{"compound": "Nb6RuPd", "space_group": "Pm-3, #200", "method": "r2SCAN meta-GGA", "shear modulus [GPa]": 85.9, "Young's modulus E [GPa]": 226, "Poisson coefficient": 0.32, "ρ_calc [g/cm3]": 9.25, "bulk modulus of elasticity [GPa]": 208, "universal anisotropy index (5G_V/GR + KV/KR − 6)": 0.74}
{"compound": "Eu5Ru2O12", "space_group": "C2/m, #12", "method": "r2SCAN meta-GGA", "magnetic moment per atom [Bohr magnetons per atom]": 0.00}
{"compound": "L12 Pd3Pb", "method": "r2SCAN meta-GGA", "average volume per atom [Å³ per atom]": 16.9, "experiment": "volume 16.16 Å³/atom (diffraction)"}
{"compound": "CH6O8P2Pu", "space_group": "P21/c, #14", "method": "r2SCAN+rVV10 shifted to the HSE06 gap", "n∞": 1.76, "clamped-ion dielectric permittivity ε(∞)": 3.11, "refractive index n (λ = 589 nm)": 1.80, "long-wavelength refractive-index anisotropy": 0.026, "birefringence value (Δn) at λ = 589 nm": 0.033, "V-number": 28}
{"compound": "Ca2Mg3Cu2Ga", "space_group": "Cm", "method": "r2SCAN meta-GGA", "Bader volume averaged over Ca sites [Å³]": 16.1, "Bader volume averaged over Mg sites [Å³]": 12.9, "Bader volume averaged over Cu sites [Å³]": 30.7, "Bader volume averaged over Ga sites [Å³]": 42.4}
{"compound": "Na3Tl3PdO8", "space_group": "R-3m, #166", "method": "r2SCAN meta-GGA", "sodium electric field gradient (Vzz) [×10²¹ V/m²]": -0.61, "asymmetry parameter of the electric field gradient at Na": 0.79, "magnitude of CQ(Na) [MHz]": 1.54, "max. NQR freq. (Na) [MHz]": 0.848, "thallium electric field gradient (Vzz) [×10²¹ V/m²]": 21.1, "asymmetry parameter of the electric field gradient at Tl": 0.18}
{"compound": "BaMg2PdAl", "space_group": "P4/mmm, #123", "method": "r2SCAN meta-GGA", "Bader volume averaged over Ba sites [Å³]": 31.6, "Bader volume averaged over Mg sites [Å³]": 11.5, "Bader volume averaged over Pd sites [Å³]": 53.1, "Bader volume averaged over Al sites [Å³]": 21.0}
{"compound": "CsNaPaCl6", "space_group": "P-31c, #163", "method": "HSE06 hybrid DFT", "computed smallest direct gap [eV]": 3.48}
{"compound": "Sr2CoNpO6", "space_group": "P21/c, #14", "method": "r2SCAN+U", "heat of formation [eV/atom]": -2.86}
{"compound": "AgCr2Se4", "space_group": "Fd-3m, #227", "method": "r2SCAN meta-GGA", "magnetic moment per atom [Bohr magnetons per atom]": 0.77}
{"compound": "Sr5MnFe4O10", "space_group": "Fmmm", "method": "r2SCAN+U", "magnetic moment per atom [Bohr magnetons per atom]": 0.20}
{"compound": "Rh5SnAs", "space_group": "P4/mmm, #123", "method": "r2SCAN meta-GGA", "interband ε2 at 0.5 eV": 85, "interband ε2 at 0.75 eV": 62, "interband ε2 at 1 eV": 41, "interband ε2 at 1.25 eV": 34, "interband ε2 at 1.5 eV": 25, "interband ε2 at 2 eV": 28}
{"compound": "Co3Pt4Cu", "space_group": "P4/mmm", "method": "r2SCAN meta-GGA", "second-order elastic constant C11 [GPa]": 437, "second-order elastic constant C12 [GPa]": 94.6, "second-order elastic constant C13 [GPa]": 167, "second-order elastic constant C33 [GPa]": 302, "second-order elastic constant C44 [GPa]": 113, "second-order elastic constant C66 [GPa]": 38.9}
{"compound": "Y2Ni3Si", "space_group": "P63/mmc", "method": "r2SCAN meta-GGA", "shear modulus [GPa]": 65.8, "Young's modulus E [GPa]": 168, "Poisson coefficient": 0.28, "ρ_calc [g/cm3]": 6.83, "bulk modulus of elasticity [GPa]": 126, "universal anisotropy index (5G_V/GR + KV/KR − 6)": 0.29}
{"compound": "SrFeF5", "space_group": "Immm", "method": "r2SCAN+U", "electron DOS effective mass [m_0]": 38, "conduction band effective density of states Nc at 300 K [cm^-3]": 5.8e+21, "energy of the next same-spin conduction band above the lowest conduction band [eV]": 0.11, "effective mass of holes [m_0]": 2.4, "density of states effective mass of holes [m_0]": 10, "effective density of states in the valence band at 300 K [cm^-3]": 8.3e+20}
{"compound": "SrPbTeO6", "space_group": "P-31c, #163", "method": "r2SCAN meta-GGA", "r2SCAN-calculated gap in the absence of spin-orbit effects [eV]": 2.31}